Calculated properties

[Tersoff (force field)] hexagonal-diamond Ge (P6₃/mmc, No. 194), (0001) plane strained biaxially by -2%: mean atomic volume = 21.9 Å³ per atom [experiment: unstrained Ge (Fd-3m): volume = 22.64 Å³/atom (298 K, diffraction)]
[PBE] hexagonal close-packed Ti: lowest ω_opt(Γ) (< 0 if imaginary) = 130.9 cm⁻¹
[CHGNet 0.3.0 (machine-learned potential)] orthorhombic Ge1 O4 Sn1 (Cmmm, No. 65), (001) plane strained biaxially by +2% (remark: without LO-TO splitting): maximum zone-center phonon frequency (no LO-TO splitting) = 676 cm⁻¹
[PBE] orthorhombic As1 B1 C2 (Pmm2, No. 25), (100) plane strained biaxially by -1%: calculated VBM–CBM gap = 0.00 eV
[PBEsol] rhombohedral Cu1 In1 S2 (R3̄m, No. 166) (remark: without LO-TO splitting): maximum zone-center phonon frequency (no LO-TO splitting) = 259 cm⁻¹ [experiment: Cu1 In1 S2 (I-42d): highest zone-centre phonon = 328 cm⁻¹ (infrared spectroscopy)]
[PBE] tetragonal Ga1 N2 Sc1 (P4̄m2, No. 115): relative total energy (P6̄m2 phase taken as zero) = -18.12 meV/atom
[PBEsol] tetragonal Cu1 Pt1 Zr2 (P4/mmm, No. 123): formation enthalpy = -0.55 eV per atom
[PET-OMAD-S (machine-learned potential)] CaMg2Sb2 (P-3m1): G_Hill = 26.56 GPa, polycrystalline Young's modulus (Hill) = 65.18 GPa, elastic constant C11 = 78.44 GPa, elastic constant C12 = 27.06 GPa, elastic constant C13 = 21.19 GPa, elastic constant C33 = 65.09 GPa
[r2SCAN] rhombohedral La1 O6 Y3 (R3, No. 146): effective mass of electrons = 0.61 m_0
[PBE] RhCo (P3m1), +1.2% biaxial strain in the (0001) plane: magnetic moment per atom = 0.89 μ_B/atom
[MACE-MPA-0 (machine-learned potential)] WTiV2Si4 (Pmm2), -2.25% biaxial strain in the (100) plane: mean atomic volume = 13.7 Å³ per atom
[PBEsol] trigonal In1 N2 Sc1 (P3m1, No. 156): effective mass of electrons = 0.20 m_0
[revTPSS] monoclinic Ge3 Ir2 Pt2 Si1 (Pm, No. 6), in the Pt₂Ni₂SiGe₃ lattice: calculated VBM–CBM gap = 0.00 eV
[LDA] rhombohedral Cl6 Li1 Lu1 Rb2 (R3̄m, No. 166): harmonic average of the effective mass of holes over crystal directions = 1.386 m_0
[r2SCAN+rVV10] trigonal Ge2 Mg1 O5 Zr1 (P3m1, No. 156), (0001) plane strained biaxially by +1.5% (remark: doubtful): effective mass of electrons = 0.69 m_0
[PW91] cubic Ge1 Pt1 (P2₁3, No. 198): DOS near E_F (about ±0.2 eV) = 0.304 states/eV per atom